First-principles data

chalcopyrite AgInS₂ / HSE06@PBE / computed energy band gap 1.4 eV; vs experimental value: band gap 1.87 eV (tetragonal chalcopyrite)
2H-SiC(101̄0) surface, 10.7 Å slab, dangling bonds saturated with H / DFT-PBEsol / surface energy γ relative to the bulk crystal and gas-phase H₂ 0.010 J m-2
1T-TiSe2 [P-3m1] / DFT (LDA) / mean density of states in a window of roughly ±0.2 eV centred on EF 0.326 states/eV per atom / mean magnitude of the group velocity on the Fermi surface 4.258 10⁵ m/s
HfRe₂ intermetallic [P6₃/mmc, hexagonal] / PET-MAD-S 1.6 (machine-learned potential) / E_f -0.4 eV per atom
ordered Hf₀.₅Zr₀.₅N [P4/mmm, tetragonal], molybdenum substitutional on hafnium, site fraction 1/8 / DFT-PBE / cell parameter a 3.221 Å / lattice constant c 4.554 Å / ⟨dNN⟩ (dopant site, 6-fold coordination) 2.321 Å / volume change per atom -0.729 %
monoclinic NbTe2 [C2/m] / DFT-PBE / E_f -0.5 eV per atom
tetragonal BaO₂(0 0 1) surface, 13.7 Å slab / DFT-r2SCAN / electron affinity 1.8 eV
CuAl2O4 [Fd-3m] / MACE-MPA-0 (machine-learned potential) / mean atomic volume 10 Å^3/atom; vs experimental value: volume 9.40 Å³/atom (diffraction)
WGeSi [Cmcm, orthorhombic] / DFT-PBEsol / mean atomic volume 14 Å^3/atom
rock-salt TiN [Fm-3m] / DFT-PBE / cell parameter a 4.247 Å / mass density 5.364 g/cc / mean NN distance 2.124 Å / shortest interatomic distance 2.124 Å; vs experimental value: a = 4.24 Å (fcc, bulk), density 5.4 g/cm³ (cubic, 293 K)
Ba3In2Sb4 [C2/m] / DFT-PBE / mean atomic volume 38 Å^3/atom
HfTiSi2O8 [I-4m2] / HSEsol / computed energy band gap 4.1 eV
SnBiSbTe₄ [R3m, rhombohedral], 2D form, 1 layer thick / DFT (LDA) (remark: doubtful) / VBM depth below vacuum 4.5 eV
In₃P₂As [I4̄m2, tetragonal], neutral arsenic vacancy, pure-element reservoirs, 30-atom supercell / SevenNet-l3i5+D3(BJ) (machine-learned potential) / ΔEf 2.0 eV
half-Heusler TiPtGe [F-43m], neutral Pt vacancy, 24-atom cell, from the pure elements / DFT-PBEsol (remark: doubtful: it includes the strain energy of another functional's geometry) / ΔEf 3.7 eV
rock-salt PbSe, bismuth substitutional on lead, site fraction 1/16 / DFT-r2SCAN / computed largest energy gap near the Fermi level 0.516 eV / computed energy gap between occupied and unoccupied states 0.000 eV; vs experimental value: undoped PbSe (halite, Fm-3m): band gap 0.27 eV